{"compound": "Ta3TiC4", "space_group": "Cmmm, orthorhombic", "method": "MS2", "DOS near E_F (about ±0.2 eV) [states/eV per atom]": 0.305}
{"compound": "Cr3B4", "space_group": "Immm, orthorhombic", "system": "+1% (001) biaxial strain", "method": "PBE", "mean atomic volume [Å^3/atom]": 8, "observed": "unstrained Cr3B4 (Immm): volume 8.20 Å³/atom (diffraction)"}
{"compound": "MgZnSe2", "space_group": "P3m1, trigonal", "system": "uniaxial strain ε = +1% along [1-100]", "method": "HSE06+SOC", "calculated smallest direct gap [eV]": 2.461}
{"compound": "In6PAs5", "space_group": "P3m1, trigonal", "system": "-2.4% (0001) biaxial strain", "method": "PBEsol", "mean atomic volume [Å^3/atom]": 27}